Simulation summary

compound  space group  theory  volume per atom [Å^3/atom]  lab value
MgAl₂Ge₂ (magnesium aluminum germanide)  #164  GGA-PBE  20.1  -
Li₅CuS₃ (lithium copper sulfide)  #119  r2SCAN meta-GGA  14.9  -
Cs₂CrMoCl₆ (cesium chromium molybdenum chloride)  #2  r2SCAN+U  30.4  -
Li₂Ag₄S₃ (lithium silver sulfide)  #121  r2SCAN meta-GGA  20.4  -
CaFe2PdO5  P4/mbm  r2SCAN meta-GGA  11.4  -
Bi2O3  Pnma  r2SCAN+D4  16.9  Bi2O3 (P-421c): volume = 16.88 Å³/atom (diffraction)
MoMnP  Pnma  r2SCAN meta-GGA  14.5  -
NaBaSb (sodium barium antimonide)  #216  r2SCAN meta-GGA  41.5  -
Na3Co(BO3)2  P-1  r2SCAN meta-GGA  10.3  -
intermetallic OsZn₅  #194  r2SCAN meta-GGA  14.0  -
SrCa₃S₄ (strontium calcium sulfide)  #221  r2SCAN+rVV10  24.0  -
O₁₂Si₃Sr₃Tb₂  #62  r2SCAN meta-GGA  13.7  -
LuYCl6  R-3  r2SCAN0  27.6  -
BaMgHgAs2  I-4m2  r2SCAN+rVV10  25.6  -
LuB  R-3m  GGA-PBE  15.6  -
V₂CoB₆ (vanadium cobalt boride)  #191  GGA-PBE  7.8  -
intermetallic CoNi₂Al₄  #123  r2SCAN meta-GGA  13.0  -
intermetallic RuOs₉  #160  r2SCAN meta-GGA  14.0  -
CaBiF7  P21  r2SCAN meta-GGA  15.8  -
intermetallic Zr₅ZnGa₂  #63  r2SCAN meta-GGA  20.2  -
CsAc₂CuSe₄ (cesium actinium copper selenide)  #11  r2SCAN+rVV10  33.0  -
LiZnVO₄ (lithium zinc vanadate)  #24  r2SCAN meta-GGA  11.8  -
Li₂ScCuAs₂ (lithium scandium copper arsenide)  #156  r2SCAN meta-GGA  15.4  -
CsAg2I3  Cmcm  r2SCAN+rVV10  39.0  CsAg2I3 (Pnma): volume = 39.52 Å³/atom (diffraction)
CuAc2O4  I4/mmm  r2SCAN+rVV10  14.4  -
Be4Si2O7(OH)2  Imm2  r2SCAN+rVV10  9.8  Be4Si2O7(OH)2 (Cmc21): volume = 8.94 Å³/atom (diffraction)
HfTaGe (hafnium tantalum germanide)  #129  r2SCAN meta-GGA  18.2  -
Rb₂LiLuCl₆ (rubidium lithium lutetium chloride)  #225  r2SCANh  26.9  -
Ba₂N₈Si₅  #160  r2SCAN meta-GGA  13.4  -
LiAlTe₂ (lithium aluminum telluride)  #160  r2SCAN+D3  28.9  -
KSbO  P21/m  vdW-DF3-opt2  24.1  -
intermetallic HfMn₅Rh₆  #12  r2SCAN meta-GGA  14.5  -